DFT results

r2SCAN predicts that Hf4AsGeN2 (space group P-6m2) (lattice fixed to that of Hf4AuGeN2) has an electronic density of states near the Fermi level (within about 0.2 eV) of 0.342 states/eV per atom.

PBEsol predicts that Ga2PtRhTi2 (space group P-6m2) has an electronic density of states near the Fermi level (within about 0.2 eV) of 0.576 states/eV per atom, a modulus of rigidity (Hill average) of 50.69 GPa, a modulus of elasticity (Hill average) of 139.0 GPa, an elastic stiffness constant C11 of 315.3 GPa, an elastic stiffness constant C12 of 160.1 GPa and an elastic stiffness constant C13 of 112.9 GPa.

r2SCAN predicts that CdHg3ZnSTe4 (space group Cm) has a ρ of 6.919 g/cc, a mean distance to the closest neighbouring atom of 2.653 Å, a cell length a of 14.81 Å, a b of 4.488 Å, a c of 10.95 Å and an interaxial angle β in the conventional cell of 119.4 degrees.

LDA gives Ta4Cr3 (space group I4/mmm) an electronic density of states near the Fermi level (within about 0.2 eV) of 1.106 states/eV per atom.

PBEsol gives Zn4Cd2S5Se (space group R3m) a wavenumber of the lowest-lying optical phonon at the Brillouin zone centre (negative if imaginary) of 29.35 1/cm.

PET-MAD-S 1.6 (machine-learned potential) gives In2MoZr3C2 (space group P3m1) a K0 of 120 GPa.

HISS gives CuPtLa2C (space group P4/mmm) (lattice fixed to that of La2CoCuC) an electronic density of states near the Fermi level (within about 0.2 eV) of 0.550 states/eV per atom.

vdW-DF3-opt2 gives wurtzite boron phosphide a calculated bandgap of 1.00 eV. When BP (F-43m) is measured, the band gap is 2.0 eV (300 K).

PBEsol gives CoTi3 (space group Immm) a calculated bandgap of 0.00 eV. In the lab, CoTi3 (phase not stated) shows a band gap of 0 eV (a metal, no gap).

PBEsol predicts that Al2CoSi (space group P63/mmc) has an electronic density of states near the Fermi level (within about 0.2 eV) of 0.418 states/eV per atom.

r2SCAN+D3(BJ) predicts that CsTaOBrF3 (space group P1) (remark: doubtful) has a hole conductivity effective mass (directional harmonic mean) of 5.226 mₑ.

PBEsol gives CoAsTe (space group Pmn21) a mean atomic volume of 17.9 Å³/atom.

RPA@r2SCAN gives HfZrAu2Al2 (space group Amm2) (remark: doubtful: the cell and its end members may not have kept one structure) a ΔE_mix vs. P-6m2 ZrAuAl and P-6m2 HfAuAl of -9.597 meV/atom.

MACE-MPA-0 (machine-learned potential) gives PbGe (space group P3m1) a wavenumber of the lowest-lying optical phonon at the Brillouin zone centre (negative if imaginary) of 19.21 1/cm.

GFN1-xTB (tight binding) predicts that Si2Ge3C (space group Imm2) (+1.5% [010]/[100] shear strain) has a wavenumber of the lowest-lying optical phonon at the Brillouin zone centre (negative if imaginary) of 72.93 1/cm.

MACE-MPA-0+D3(BJ) (machine-learned potential) predicts that In3TlH4O4 (space group P1) has a K0 of 33 GPa.

r2SCAN gives Tl2Ba2O5 (space group Ima2) (+1.2% (001) biaxial strain) a mean atomic volume of 18.5 Å³/atom. Measurements on unstrained Tl2Ba2O5 (Pnma) find a volume of 18.17 Å³/atom (diffraction).

HISS predicts that ordered Mg0.25Cd0.75S0.5Se0.5 (space group R-3m) has a calculated direct gap Eg,dir of 1.599 eV.

PBEsol predicts that hcp titanium has an electronic density of states near the Fermi level (within about 0.2 eV) of 1.129 states/eV per atom and an average band velocity magnitude at EF of 2.692 10⁵ m/s.

HISS predicts that NiFe3B2 (space group Fmm2) has an electronic density of states near the Fermi level (within about 0.2 eV) of 0.262 states/eV per atom, a spin polarization near the Fermi level of -9.93 % and a highest spin magnetic moment among all atomic sites of 3.186 μB.

PET-OMat-S (machine-learned potential) gives AsGa3N4 (space group R3m) (lattice fixed to that of InGa3N4) (remark: without LO-TO splitting) a highest optical phonon frequency at Γ of 626 1/cm.

PET-OMat-S (machine-learned potential) predicts that AlGa2AgPr (space group I-4m2) has a K0 of 75 GPa.

HSE06 gives K4PtP2S8 (space group P-1) a wavenumber of the lowest-lying optical phonon at the Brillouin zone centre (negative if imaginary) of 41.52 1/cm.

LDA gives ZrTi2TaN4 (space group R3m) a calculated bandgap of 0.00 eV.

MACE-MPA-0 (machine-learned potential) predicts that MgBeSbH (space group P3m1) has a modulus of rigidity (Hill average) of 20.30 GPa, a modulus of elasticity (Hill average) of 54.17 GPa, an elastic stiffness constant C11 of 97.18 GPa, an elastic stiffness constant C12 of 59.51 GPa, an elastic stiffness constant C13 of 31.21 GPa and an elastic stiffness constant C33 of 70.05 GPa.

PET-MAD-S 1.6 (machine-learned potential) predicts that MgCaSe2 (space group R-3m) has a wavenumber of the lowest-lying optical phonon at the Brillouin zone centre (negative if imaginary) of 120.1 1/cm.

r2SCAN+SOC predicts that Al2GaTi3 (space group Cmmm) has an electronic density of states near the Fermi level (within about 0.2 eV) of 0.729 states/eV per atom.

MS1 predicts that Al3PdSc2 (space group R-3m) (remark: doubtful: it includes the strain energy of another functional's geometry) has a formation energy of -0.75 eV per atom.

HSE06 gives Cu2IrZn (space group P4/mmm) a mean atomic volume of 12.9 Å³/atom.

PBEsol predicts that Ni2CoGe3 (space group P4/mmm) has a formation energy of -0.11 eV per atom.

PET-MAD-S 1.6 (machine-learned potential) gives Ga3InBa (space group I-4m2) ((001) in-plane biaxial strain of +3%, no out-of-plane cell relaxation) a wavenumber of the lowest-lying optical phonon at the Brillouin zone centre (negative if imaginary) of 60.42 1/cm.

PET-MAD-S 1.6 (machine-learned potential) gives Cd4S2SeTe (space group I-42m) (remark: without LO-TO splitting) a highest optical phonon frequency at Γ of 261 1/cm.